Benchmark for RbBiS2 (R-3m)

### Band gap
| source | value | notes |
|---|---|---|
| measured | 1.36 eV | 300 K, thermal gap |
| G0W0 with spin-orbit coupling | 1.73 eV | calculated |
| HSE06@PBE | 2.04 eV | calculated |
| GLLB-SC | 2.73 eV | calculated |
| DFT-HSE06 | 2.05 eV | calculated |
| DFT-PBEsol | 1.32 eV | calculated |
| DFT-PBE | 1.35 eV | calculated |
| revPBE | 1.48 eV | calculated |
| mBJ | 2.15 eV | calculated |
| DFT (LDA) | 1.26 eV | calculated |
| DD-r2SCANH with spin-orbit coupling | 1.79 eV | calculated |
| GW (G0W0 from PBEsol) | 2.12 eV | calculated |
| GW (G0W0 from PBE) | 2.13 eV | calculated |
| HSE06+D3 | 2.10 eV | calculated |
| DFT-r2SCAN | 1.68 eV | calculated |